DFT results

beryllium selenide Be8Se9 [C2] by r²SCAN+rVV10 => volume 17.7 Å^3/atom
intermetallic Ho2Ni2Pb [Cmmm], (041) surface plane, non-spin-polarized by r2SCAN => electron work function 3.60 eV
intermetallic AuIn [Fm-3m] by r2SCAN => calculated energy band gap 0.00 eV; vs measured: AuIn (phase not stated): band gap = 0 eV (a metal, no gap)
zirconium carbide Zr8C5 [R-3m] by r2SCAN => modulus of rigidity (G) 101 GPa, elastic modulus 249 GPa
intermetallic Co3NiIr2 [C2/m] by r2SCAN => enthalpy of formation 0.01 eV atom⁻¹
Ta2Co5Ir [P4/mmm] by r2SCAN => decomposition energy (negative if stable) 26 meV/atom, DOS at EF 0.48 per eV per atom
Ba4HO [Imma] by r2SCAN => volume 36.3 Å^3/atom
ordered Ba2PtHf0.5Ti0.5O6 [R-3m] by r²SCAN+rVV10 => volume 13.2 Å^3/atom
manganese cobalt germanide MnCoGe2 [P2_1] by r2SCAN => net magnetization 0.00 μB per atom
Nb2Co2AlSb [P-4m2], (101) surface, no spin by r2SCAN (remark: may be polar) => surface energy γ 2.11 J m-2
ordered In0.5Ga0.5As [I-42d], (110) surface plane by r2SCAN => ionization potential 5.14 eV
ordered NaTa0.5Nb0.5Te2 [Pmmn], (011) surface plane by r²SCAN+rVV10 => surface energy γ 0.58 J m-2
2H-SiC [P63mc] by G0W0 with the Wannier-Mott model (from r²SCAN) (remark: with the binding by the Wannier-Mott model) => lowest direct exciton energy (G0W0+BSE) 5.35 eV
Cs2Li3WAs3Se [Pc], neutral Se vacancy by r2SCAN => total magnetic moment change ΔM upon vacancy formation 0.00 Bohr magnetons
InBi [P4/nmm] by rev-vdW-DF2 => mass density 8.84 g/cc, decomposition energy (negative if stable) -3 meV/atom, DOS at EF 0.26 per eV per atom
CdLu5O18Sc5Si [Pc], (100) surface plane by r2SCAN => surface energy γ 1.29 J m-2
Ba8Bi4GaO24Sc3 [Pm-3m] by r2SCAN => bulk modulus 138 GPa
Cs2AgVTe4 [Fddd] by r2SCAN => electronic part of the relative permittivity at the r²SCAN level 6.04
PdTe2 (palladium ditelluride) [P-3m1] by r²SCAN+D4 => modulus of rigidity (G) 25 GPa, elastic modulus 66 GPa
barium copper oxide BaCu3O4 [Cmmm] by r²SCAN+U+rVV10 => calculated energy band gap 1.31 eV
Nb2OsB2 [P4/mnc], (110) surface by r2SCAN => surface energy γ 3.14 J m-2
HfGe4O10 [Pbcn] by r2SCAN => hydrogenic donor binding energy 23.7 meV, effective Bohr radius of a hydrogenic donor 20.0 Å, static relative permittivity εr screening a point charge 15.1
AsInTeZn [Pmn2_1], (010) surface plane by r²SCAN+rVV10 => ionization potential 5.20 eV
potassium calcium antimonide KCa5Sb3 [P4/nmm] by r²SCAN+rVV10 => calculated energy band gap 0.19 eV
GaO(OH) (gallium oxide hydroxide) [R3m], (11-20) surface plane by r²SCAN+rVV10 => surface energy γ 1.52 J m-2
MgIn3Te4 [I-42m] by r²SCAN+rVV10 => volume 29.7 Å^3/atom
Ba3PtS3Se3Zr [Cc] by r2SCAN => net magnetization 0.00 μB per atom
gamma-calcium orthosilicate [Pnma] by PBE0 => volume 13.8 Å^3/atom; vs measured: volume = 14.02 Å³/atom (diffraction)
chromium titanium nitride Cr2Ti2N5 [C2/m], (010) surface plane by r2SCAN => surface energy γ 1.33 J m-2
Be2CsKTe4Zn [C2/m] by HSE06 => calculated energy band gap 2.76 eV
OsPt7Ru8Sc15V [Cm], (001) surface plane by r2SCAN => surface energy γ 1.87 J m-2
rhenium nickel silicide ReNi23Si8 [P4/mmm] by r2SCAN => bulk modulus 241 GPa